Computed values

We ran HSE on BGe2P (I-42d) and found that its volume is 16.7 Å³/atom.

We ran r²SCAN on SrRu2O6 (P-31m) (-0.8% biaxial strain in the (10-10) plane) (remark: without LO-TO splitting) and found that its highest zone-center phonon frequency is 672 cm-1. In the lab, unstrained SrRu2O6 (layered hexagonal, Ru honeycomb, P-31m) shows a highest zone-centre phonon of 632.5 cm⁻¹ (powder, 300 K, polarized Raman).

We ran SevenNet-l3i5 (machine-learned potential) on ZnRhCuTa (I-4m2) and found that its lowest optical phonon at the zone centre (negative if imaginary) is 92.30 cm⁻¹.

We ran GGA-PBEsol on Cu5Au (P-62m) and found that its density of states within about 0.2 eV of the Fermi level is 0.325 states/eV per atom, its Drude plasma energy (mean over directions) is 7.978 eV, its Drude plasma energy (in the basal plane) is 7.983 eV, its Drude plasma energy (along c) is 7.970 eV, its resistivity times mean free path, ρλ (mean over directions) is 7.642 10⁻¹⁶ Ω m² and its resistivity times mean free path, ρλ (in the basal plane) is 7.433 10⁻¹⁶ Ω m².